Simulation summary

## cubic TiSnBa$_{2}$O$_{6}$ (Fm$\bar{3}$m), -1.5% strain applied along the [110] axis
r2SCAN meta-GGA results
computed band gap: 3.43 eV

## hexagonal CHF$_{3}$ (P6$_{3}$), at 8 gigapascals
HSE06+D3 results
computed band gap: 12.57 eV

## tetragonal Bi$_{4}$Hf$_{5}$ (I4/m), biaxial ε$_{∥}$ = +1.6%, (001) plane
HSE06 hybrid DFT results
computed band gap: 0.00 eV

## tetragonal Ru$_{4}$VGe$_{3}$ (I4/mmm)
PBEsol+SOC results
computed band gap: 0.00 eV

## InGaP2 (P3m1), -1.5% biaxial strain in the (0001) plane
HSE06 hybrid DFT results
computed band gap: 1.58 eV
observed: unstrained InGaP2 (alloy, F-43m): band gap = 1.9 eV (295 K)

## monoclinic MnSrCl$_{4}$ (P2/m), ++− spin pattern
HSE06 hybrid DFT results
computed band gap: 4.98 eV

## rhombohedral AlIn$_{6}$Sb$_{7}$ (R3m), +1.5% strain applied along the [1$\bar{1}$00] axis
r2SCAN50 results
computed band gap: 2.12 eV

## C10H5ClO3 (P-1), at 4 GPa
HSE06+D3(BJ) results
computed band gap: 3.66 eV

## tetragonal PbCdRb$_{2}$Te$_{4}$ (I$\bar{4}$2m)
sX-LDA results
computed band gap: 0.47 eV

## monoclinic BiCu$_{3}$Se$_{4}$ (C2/m)
DFT-LDA results
computed band gap: 0.00 eV

## trigonal PbCoRuO$_{6}$ (P312)
HSE06 hybrid DFT results
computed band gap: 0.00 eV

## tetragonal InAlCuAgSe$_{4}$ (I$\bar{4}$)
HSE06 hybrid DFT results
computed band gap: 1.13 eV

## orthorhombic Sc$_{2}$GaB$_{2}$P$_{4}$N (Imm2)
HSE06 hybrid DFT results
computed band gap: 0.00 eV

## orthorhombic Zn$_{4}$RhIrSr$_{2}$ (Amm2), [001], [100] shear strain component = +1.12%
HISS results
computed band gap: 0.00 eV

## cubic ordered Cs$_{0.25}$Li$_{0.75}$TaSe$_{3}$ (Im$\bar{3}$)
TPSSh results
computed band gap: 0.20 eV

## orthorhombic GeCPb$_{6}$ (Cmm2)
AM05 results
computed band gap: 0.00 eV

## monoclinic ordered CdSnP$_{0.5}$Sb$_{1.5}$ (C2)
HSE06 hybrid DFT results
computed band gap: 0.28 eV

## monoclinic Au$_{6}$Ag$_{2}$GeSb (C2), using the Ag$_{2}$Au$_{6}$InSb cell parameters
OFR2 results
computed band gap: 0.00 eV

## tetragonal La$_{2}$SrTe$_{2}$F$_{4}$ (I4/mmm), +2% strain applied along the [001] axis
HSE06 hybrid DFT results
computed band gap: 1.37 eV

## rhombohedral AuCd$_{6}$ (R$\bar{3}$)
r2SCAN-L results
computed band gap: 0.00 eV

## trigonal Al$_{2}$MgGeO$_{6}$ (P$\bar{3}$m1), -2.4% biaxial strain in (0001), no Poisson relaxation
GW (G₀W₀@HSE06) results
computed band gap: 4.00 eV

## monoclinic Al$_{3}$Y$_{2}$LaO$_{9}$ (Cm)
HSE06 hybrid DFT results
computed band gap: 3.73 eV

## tetragonal Ga$_{3}$Ta$_{5}$ (I4/mcm), biaxial ε$_{∥}$ = +1.6%, (110) plane
DFT (PBEsol) results
computed band gap: 0.00 eV

## GdSiO (C2/m)
DFT (PBEsol) results
computed band gap: 0.49 eV